First-principles data

We ran HSE06 hybrid DFT on Cs6CuAgO2 (P-6m2) (-1.5% biaxial strain in the (0001) plane, other dimensions held) (remark: doubtful: the differences between the cells may be largely numerical noise or rounding) and found that its calculated min. direct gap is 2.321 eV. We ran HSE06@PBE on cubic Br₃CsPb (Pm3̄m, cubic) and found that its calculated min. direct gap is 1.980 eV. When InSi2SbO8 (I-4m2) is calculated with DFT (PBEsol), the calculated min. direct gap is 1.198 eV. When ordered Ga₀.₇₅Al₀.₂₅As (I4̄2m, tetragonal) ((100) in-plane biaxial strain of +1.5%) is calculated with DFT (PBEsol), the calculated min. direct gap is 0.532 eV. In the lab, Ga0.75Al0.25As (alloy, F-43m) shows a band gap of 1.81 eV (film, 300 K, direct, reflectivity). When KRbS₃ (Cmc2₁, orthorhombic) ([001] axis strained uniaxially by -3%) is calculated with HSE06@PBE, the calculated min. direct gap is 2.487 eV. We ran PBE+D3 on InGaS2 (P-6m2) (+1.5% uniaxial strain along [0001]) and found that its calculated min. direct gap is 1.052 eV. We ran HSE06 hybrid DFT on scheelite-type LuVO4 (I41/a) and found that its calculated min. direct gap is 4.075 eV. In experiments on LuVO4 (I41/amd), the band gap is 3.79 eV (normal-incidence reflectance maximum). We ran DFT (PBE) on ordered Cd₀.₅Zn₀.₅Se (P4̄m2, tetragonal) and found that its calculated min. direct gap is 0.712 eV. As measured, Cd0.5Zn0.5Se (alloy, F-43m) has a band gap of 2.1 eV (experimental value quoted from Adachi's 2009 compilation). When GaN₂Y (Cm, monoclinic) is calculated with HSE06@PBE, the calculated min. direct gap is 2.263 eV. When wurtzite MgTe ((0001) in-plane biaxial strain of +0.75%) is calculated with HSE06@PBE, the calculated min. direct gap is 3.049 eV. Measurements on unstrained MgTe (β, wurtzite, P63mc) find a band gap of 3.49 eV (direct). We ran DFT (PBEsol) on zinc-blende Si₀.₅Ge₀.₅ and found that its calculated min. direct gap is 1.639 eV. We ran PBE0 on LaO₄Ta (P2/c, monoclinic) ([001] axis strained uniaxially by +0.5%) and found that its calculated min. direct gap is 6.577 eV.